Task: estimate the PBE result for a (010)-oriented surface of SrF<sub>2</sub> (strontium difluoride) [No. 62] (7.5 Å thick film).
Answer: ionization potential 7.25 eV
In experiments on SrF2 (Fm-3m), the ionisation energy is 10.96 eV (printed as work function, counted from valence band top).

Q: What does LDA give for a 2D form of Sb<sub>2</sub>Se<sub>3</sub> (antimony(III) selenide)?
A: The ionization potential is 5.47 eV.

Task: estimate the LDA result for a (100)-oriented surface of Ga<sub>2</sub>BAsSb<sub>2</sub> [No. 44] (4.0 Å thick film).
Answer: ionization potential 4.94 eV

Q: What does PBE+D3 give for a 2D form of BiSbSeTe<sub>2</sub> [No. 12] (2-layer slab)?
A: The ionization potential is 4.81 eV.

Q: What does PBEsol+D3(BJ) give for the (11-20) surface of Al2CS [R3m] (10.4 Å film)?
A: The ionization potential is 4.80 eV.

Task: estimate the PBE result for a (11-20)-oriented surface of ordered PbS<sub>0.75</sub>Se<sub>0.25</sub> [No. 166] (6.4 Å thick film).
Answer: ionization potential 4.29 eV

Task: estimate the PBE+D3(BJ) result for a 2D form of YCl<sub>3</sub> (yttrium trichloride) [No. 12] (number of layers: 1).
Answer: ionization potential 8.34 eV

Task: estimate the PBE+D3(BJ) result for the (11-20) surface of In2Al3P2As3 [R3m] (8.2 Å film).
Answer: ionization potential 5.38 eV

Q: What does PBE give for a (11-20)-oriented surface of BeHgCdTe<sub>3</sub> [No. 156] (4.5 Å thick film)?
A: The ionization potential is 5.43 eV.

Q: What does PBEsol give for the (100) surface of LaSi2TaO8 [I-4m2] (3.4 Å film)?
A: The ionization potential is 6.74 eV.

Task: estimate the optB88-vdW result for a sheet of HfZrSe4 [C2/m] (1 layer).
Answer: ionization potential 5.90 eV

Task: estimate the PBEsol result for the (100) surface of Al6P3As2Sb [C2] (6.0 Å film).
Answer: ionization potential 5.23 eV

Q: What does r2SCAN give for a (10-10) slab of ZnTe (zinc telluride) (with a thickness of about 7 Å)?
A: The ionization potential is 5.40 eV.

Q: What does r2SCAN give for a (010)-oriented surface of ordered Ta<sub>0.5</sub>Nb<sub>0.5</sub>As<sub>0.5</sub>P<sub>0.5</sub> [No. 7] (14.3 Å thick film)?
A: The ionization potential is 4.18 eV.

Q: What does LDA give for a sheet of Sb3AsN4 (remark: doubtful: it relaxed to a cell whose proportions differ from the given one's by over 8%)?
A: The ionization potential is 4.90 eV.

Task: estimate the rev-vdW-DF2 result for a sheet of BiSbSe3 [R3m] (3 layers) (remark: doubtful).
Answer: ionization potential 5.59 eV

Q: What does LDA give for a sheet of Sb2Te3 [R-3m] (3 layers)?
A: The ionization potential is 4.83 eV.

Task: estimate the PBEsol result for a (100)-oriented surface of HgAg<sub>2</sub>SiTe<sub>4</sub> [No. 121] (15.7 Å thick film).
Answer: ionization potential 5.39 eV

Task: estimate the HSE06 result for a 2D form of WSeTe (remark: doubtful).
Answer: ionization potential 5.65 eV

Q: What does PBE give for the (11-20) surface of CuPt-ordered AlGaAs2 [R3m] (6.0 Å film)?
A: The ionization potential is 5.16 eV.

Q: What does r2SCAN give for a 2D form of ordered ZrSeTe<sub>0.25</sub>S<sub>0.75</sub> (remark: doubtful)?
A: The ionization potential is 5.79 eV.

Task: estimate the r2SCAN result for a (010)-oriented surface of ordered In<sub>0.25</sub>Al<sub>0.75</sub>As [No. 8] (10.2 Å thick film).
Answer: ionization potential 5.55 eV

Q: What does PBE+D3 give for the (0001) surface of hexagonal Na3Sb [P63/mmc] (19.1 Å film)?
A: The ionization potential is 2.34 eV.
In the lab, Na3Sb (P63/mmc) shows an ionisation energy of 3.1 eV (film, effective photoemission threshold of photocathode).

Task: estimate the RPBE+D3 result for a (11-20)-oriented surface of ordered Mg<sub>0.5</sub>Cd<sub>0.5</sub>S<sub>0.5</sub>Se<sub>0.5</sub> [No. 156] (8.3 Å thick film).
Answer: ionization potential 6.02 eV

Task: estimate the HSE06@PBE result for the (001) surface of ZrS2 [P21/c] (6.2 Å film).
Answer: ionization potential 6.99 eV
Experiment gives ZrS2 (P-3m1) an ionisation energy of 6.9 eV (single crystal, (001) face, photoemission threshold).

Task: estimate the PBE result for a (010)-oriented surface of VHfO<sub>4</sub> [No. 7] (4.9 Å thick film).
Answer: ionization potential 5.26 eV

Q: What does revPBE+D3(BJ) give for a (11-20)-oriented surface of L11 silver antimony ditelluride (4.4 Å thick film)?
A: The ionization potential is 4.34 eV.

Q: What does PBEsol give for the (10-10) surface of HfC [P63mc] (9.8 Å film)?
A: The ionization potential is 3.45 eV.

Q: What does TPSS give for a 2D form of HSnPO<sub>3</sub> [No. 9] (number of layers: 1)?
A: The ionization potential is 6.12 eV.

Q: What does r²SCAN+rVV10 give for a (100)-oriented surface of ordered AlP<sub>0.4</sub>As<sub>0.6</sub> [No. 119] (4.0 Å thick film)?
A: The ionization potential is 5.95 eV.

Q: What does PBE give for a (10-10)-oriented surface of wurtzite aluminum monophosphide [No. 186] (10.0 Å thick film)?
A: The ionization potential is 5.71 eV.

Q: What does SCAN give for a 2D form of ordered AlTe<sub>0.25</sub>Se<sub>0.25</sub>S<sub>0.5</sub> (remark: doubtful)?
A: The ionization potential is 5.60 eV.